trigonal Pb₂MgS₂Se (P3m1, trigonal) by HSE06 => calculated band gap 0.92 eV
cubic YHg (Pm3̄m, cubic) by r2SCAN => DOS within ~0.2 eV of EF 0.762 states/eV per atom, ⟨vF⟩ 4.829 10⁵ m/s
orthorhombic Bi₂Se₃ (Pnma, orthorhombic) by PBE+D3(BJ) => longest Bi–X distance (X = first-shell neighbor) 3.390 angstrom
Mg2TiSiO6 (R3) by PBE => ε(0) 14.8
trigonal RuCoNiSi₆ (P3m1, trigonal) by PBEsol => atomic volume 13.4 Å3/atom
cubic perovskite CsPbF₃ by vdW-DF-cx => atomic volume 23.0 Å3/atom [measured: volume = 22.12 Å³/atom (diffraction)]
cubic NbN (Fm3̄m, cubic) by PBEsol => lattice parameter a 4.378 angstrom, density 8.460 g/cm3, average nearest-neighbor distance 2.189 angstrom, minimum first-shell distance around Nb 2.189 angstrom, longest Nb–X distance (X = first-shell neighbor) 2.189 angstrom [measured: a = 4.39 Å (cubic, 298 K), density = 8.4 g/cm³ (NaCl type)]
rhombohedral SnSi₄C₅ (R3m, rhombohedral), -0.75% biaxial strain in the (10-10) plane by PBE+D3(BJ) => harmonic mean of the directional hole effective masses 0.602 m0
tetragonal MgMnTe₂ (P4̄m2, tetragonal) by PBE (remark: not the ground state) => maximum site-projected spin moment 4.156 μB
trigonal InGaAlP₃ (P3m1, trigonal), +3% biaxial strain in the (0001) plane, other dimensions held by PET-OMat-S (machine-learned potential) => elastic strain energy 20.46 meV/atom, avg. in-plane stress (+ = tension) 4.522 GPa
orthorhombic CdHgZnS₃ (Imm2, orthorhombic) by SevenNet-l3i5 (machine-learned potential) => lowest optical-branch frequency at the BZ center (negative for an imaginary mode) 32.83 cm^-1
hexagonal Ga₂NP (P6̄m2, hexagonal), on the lattice of Al2NP by rVV10 => average nearest-neighbor distance 2.092 angstrom, average distance from the Ga site to its 3 nearest neighbors 2.092 angstrom
monoclinic BeGa₂O₄ (P2₁/m, monoclinic), +3.6% biaxial strain in the (001) plane, other dimensions held by PBE => average nearest-neighbor distance 1.787 angstrom, minimum first-shell distance around Ga 1.849 angstrom, longest Ga–X distance (X = first-shell neighbor) 1.940 angstrom
cubic CsAlO₂ (Fd3̄m, cubic) by PBEsol => density 4.760 g/cm3, average nearest-neighbor distance 2.160 angstrom, lattice parameter a 8.121 angstrom, average distance from the Cs site to its 20 nearest neighbors 3.427 angstrom [measured: a = 8.098 Å (diffraction)]
MnO2 (P42nm) by r2SCAN => atomic volume 9.2 Å3/atom [measured: MnO2 (P42/mnm): volume = 9.25 Å³/atom (diffraction)]
rhombohedral AgNbS₃ (R3̄, rhombohedral), R3 order with 38% unlike pairs by PBE (remark: doubtful: it includes the strain energy of another functional's geometry) => formation energy per atom -0.50 eV per atom